compound & symmetry & case & expt. & method & remark & result \\
\hline
Ag$_3$SI & R3 & - & - & rSCAN & - & hole mass (harmonic mean over directions) 1.179 m_e \\
Cs2RbI3 & I4/mmm & -1.5% uniaxial strain along [001] & - & MACE-MPA-0+D3(BJ) (machine-learned potential) & - & lowest optical phonon at the zone centre (negative if imaginary) 11.36 cm⁻¹ \\
VLi$_3$F$_7$ & R3m & - & - & DFT (r2SCAN) & - & magnetic moment 0.09 μB/atom \\
GaInNSb & Pmn2$_1$ & - & - & PBE+D3 & doubtful: it includes the strain energy of another functional's geometry & formation energy -0.08 eV/atom \\
CdZnO2 & R3m & +1% biaxial strain in the (0001) plane & - & DFT (PBEsol) & without LO-TO splitting & highest zone-center phonon 550 cm-1 \\
CaBrCl & P2/m & biaxially strained by +1.2% in the (001) plane & - & hybrid DFT (HSE06) & - & theoretical band gap 6.26 eV \\
PdPtSi$_2$ & Pmn2$_1$ & biaxially strained by +1.6% in the (100) plane & - & DFT (PBE) & - & density of states within about 0.2 eV of the Fermi level 0.264 states/eV per atom; energy relative to the unstrained cell 4.523 meV/atom; mean in-plane stress, positive in tension 2.526 GPa \\
Ti$_2$Ta$_2$VZrC$_6$ & P3m1 & biaxially strained by -3% in the (0001) plane & - & PET-OMAD-S (machine-learned potential) & - & energy relative to the unstrained cell 32.50 meV/atom; mean in-plane stress, positive in tension -17.26 GPa \\
Al4PSbAs2 & I-4 & +2.4% biaxial strain in the (001) plane & - & PET-OMAD-S (machine-learned potential) & - & volume 24.2 Å³/atom \\
Cr$_2$WTiC$_2$ & P4mm & - & - & DFT (PBE) & - & theoretical band gap 0.00 eV \\
W$_5$Nb$_2$ & C2/m & +1% uniaxial deformation along [100] & - & DFT (PBEsol) & - & volume 16.2 Å³/atom \\
BaCl$_2$ & P$\bar{3}$m1 & - & - & DFT (LDA) & - & shear modulus (Hill average) 5.79 GPa; Young's modulus (Hill average) 15.66 GPa; energy relative to the P-62m structure 177.3 meV/atom; Poisson's ratio (Hill average) 0.353 \\
Hg$_8$S$_3$Se$_3$Te$_2$ & P3m1 & - & - & Stillinger-Weber (force field) & - & volume 28.1 Å³/atom \\
GaInAsP & Cm & - & - & SCAN & - & hole mass (harmonic mean over directions) 0.113 m_e \\
CuNaO & I4/mmm & biaxially strained by +2% in the (001) plane & unstrained CuNaO (I4/mmm): volume 15.27 Å³/atom (diffraction) & DFT (PBEsol) & - & volume 15.4 Å³/atom \\
ZnSnO2 & P4mm & - & - & PBE+D3 & doubtful: the cell is unstable against strain in DFT & elastic constant C44 0.31 GPa; Poisson's ratio (Hill average) 0.385 \\